Calculations on Cu3Au-type Pt₃Sn with PET-OMat-S (machine-learned potential) yield an energy of formation of -0.38 eV per atom. In experiments on Pt3Sn (Pm-3m), the formation enthalpy is -200 kJ/mol, or -0.52 eV per atom (give or take 0.022, at 298 K, by direct calorimetry).